First-principles data

L12 TiRh₃, substitutional Sc on the Ti site, 1-in-8 replacement; r2SCAN+SOC; near-Fermi-level density of states (DOS, window half-width ≈ 0.4 eV): 0.857 states/eV per atom
ScZrBi (space group I4/mmm, #139), neutral Bi vacancy, cell size N_atoms = 30; r2SCAN; near-Fermi-level density of states (DOS, window half-width ≈ 0.4 eV): 1.014 states/eV per atom
CuP4, (010) film, about 7 Å thick; HSE06; near-Fermi-level density of states (DOS, window half-width ≈ 0.2 eV): 0.220 states/eV per atom
W₄C₃Si (space group P6₃/mmc, #194); r2SCAN; near-Fermi-level density of states (DOS, window half-width ≈ 0.4 eV): 0.552 states/eV per atom
Ga3Al4P6As (space group R3m), neutral Cu interstitial, 56-atom cell, from the pure elements; rev-vdW-DF2 (remark: doubtful: it includes the strain energy of another functional's geometry); formation energy: 1.9 eV
In₂Te (space group P3̄m1, #164), neutral In on the Te site, in the indium-rich limit, using a cell of 54 atoms; HSE06 (remark: doubtful: it includes the strain energy of another functional's geometry); formation energy: 0.6 eV
Rh₃Co₂Ru₂Ti (space group Pmm2, #25); PET-OMat-S (machine-learned potential); average volume per atom: 13 Å³/atom
LaRhNP (space group P4/nmm, #129), (100)-oriented surface, 3.9 Å thin film; PBEsol; surface energy: 1.3 J/m^2
NbRu2Al (space group Fm-3m), Ag substituting for Nb, 1 in 8; HISS; near-Fermi-level density of states (DOS, window half-width ≈ 0.4 eV): 0.216 states/eV per atom
Cs2LiSb (space group Cmcm), (010) surface, 21.8 Å film; HSE06; calculated smallest direct gap: 0.629 eV
HfNb₂WN₄ (space group P6̄m2, #187), neutral W vacancy, cell size N_atoms = 32; r2SCAN; near-Fermi-level density of states (DOS, window half-width ≈ 0.4 eV): 0.292 states/eV per atom
ordered SrMg₁.₅Cd₀.₅SbBi (space group Cm, #8); PBEsol; average volume per atom: 30 Å³/atom
A15 V₃Co, substitutional Ru on the vanadium site, 1-in-24 replacement; LDA; near-Fermi-level density of states (DOS, window half-width ≈ 0.4 eV): 1.131 states/eV per atom
PdRuF₆ (space group R3̄, #148); r2SCAN; near-Fermi-level density of states (DOS, window half-width ≈ 0.2 eV): 0.554 states/eV per atom; maximum atom-resolved spin moment: 1.400 μ_B
BiInO₃ (space group Pna2₁, #33); r2SCAN; average volume per atom: 14 Å³/atom [lab value: volume = 13.99 Å³/atom (diffraction)]
ZrTe (space group P4/nmm), sheet, 1 layer; HSE06+D3(BJ) (remark: doubtful: it includes the strain energy of another functional's geometry); formation energy per atom: -0.8 eV/atom